Computed values

VMo₂WTe₈ in P3m1, no. 156 | LDA (remark: doubtful: the moment doesn't fit the electron count, so bands are partly filled on this k-mesh) | largest atomic spin magnetic moment: 1.050 μ_B
UNCl in P4/nmm, no. 129 | HSE06 | largest atomic spin magnetic moment: 1.575 μ_B
FeTl₂LiF₆ in Fm-3m, no. 225 | TASK | largest atomic spin magnetic moment: 4.368 μ_B
Ni2Ge3O8 in C2/m, (110) surface, 14.6 Å film | PBEsol | largest atomic spin magnetic moment: 1.559 μ_B
VHfO₄ in P2/c, no. 13 | OFR2 | largest atomic spin magnetic moment: 0.945 μ_B
K3Ta2FeO9 in P-3m1, neutral Ta vacancy, 30-atom cell | r²SCAN | largest atomic spin magnetic moment: 2.238 μ_B
AlInSc₂N₄ in R3m, no. 160, carbon-for-nitrogen substitution (C_N) (next to 3 Al and 3 In), 1 in 16 | TASK | largest atomic spin magnetic moment: 0.279 μ_B
Cr₂Sr₃O₈ in R-3m, no. 166, neutral interstitial nitrogen atom (Nᵢ), 26-atom cell | r2SCAN+rVV10 (remark: doubtful: differences from other cells or methods may come from unequal k-meshes, smearings or other settings) | largest atomic spin magnetic moment: 1.309 μ_B
MnKSbI₆(11-20) slab in P312, no. 149, 15.1 Å film | HSE06 (remark: doubtful: the result may have an error that comes from the set-up or the analysis) | largest atomic spin magnetic moment: 4.690 μ_B
ScNiNO in Pmmm, neutral Sc vacancy, 32-atom cell | HSE06 (remark: doubtful) | largest atomic spin magnetic moment: 1.657 μ_B
MnTiF6 in Fm-3m | PBEsol | largest atomic spin magnetic moment: 4.304 μ_B
trirutile Ta₂NiO₆ | AM05+U | largest atomic spin magnetic moment: 1.793 μ_B; vs experimental value: ordered moment = 1.6 μB (for Ni, 1.5 K, neutron powder diffraction)
CrInCs₂I₆ in Fm-3m, no. 225 | r²SCAN (remark: not the ground state) | largest atomic spin magnetic moment: 3.269 μ_B
Ag₂Mn₂AsS₆(110) slab in C2/m, no. 12, 5.1 Å film | HSE12 (remark: not the ground state) | largest atomic spin magnetic moment: 4.037 μ_B
UK₂Br₆ in Fm-3m, no. 225 | PBEsol+U | largest atomic spin magnetic moment: 2.118 μ_B
Sm₂CN₂O₂, (11-20) surface slab, about 10 Å thick, with Y for the outermost Sm | PBEsol | largest atomic spin magnetic moment: 4.942 μ_B
SnGa₂MgN₄ in I-42m, no. 121, vanadium-for-tin substitution, 1 in 4 | TM | largest atomic spin magnetic moment: 0.858 μ_B
LiNbO3-type ULiO₃(11-20) slab, 10.8 Å film | HSE06 | largest atomic spin magnetic moment: 0.870 μ_B
RbBrF₂ in P6₃/mmc, no. 194, tellurium-for-bromine substitution (Te_Br), 1 in 8 | PBEsol (remark: doubtful: two programs disagree under PBEsol) | largest atomic spin magnetic moment: 0.434 μ_B
stannite-type InMn₂CuSe₄ | PBEsol | largest atomic spin magnetic moment: 4.000 μ_B
Ir₂SrBa₃O₉ in P-3m1, no. 164 | HSE06 | largest atomic spin magnetic moment: 1.182 μ_B
VSr₃N₃ in Cmcm, no. 63, neutral nitrogen self-interstitial (Nᵢ), 28-atom cell | BLYP (remark: doubtful: differences from other cells or methods may come from unequal k-meshes, smearings or other settings) | largest atomic spin magnetic moment: 0.327 μ_B
TiV₂O₅(001) slab in Cmcm, no. 63, 14.6 Å film | HISS (remark: doubtful: the result may have an error that comes from the set-up or the analysis) | largest atomic spin magnetic moment: 1.650 μ_B
MnAg₃F₇, (010) surface slab, about 11 Å thick (on the ordered crystal's own axes), with Cu for the outermost Ag | vdW-DF2 | largest atomic spin magnetic moment: 3.032 μ_B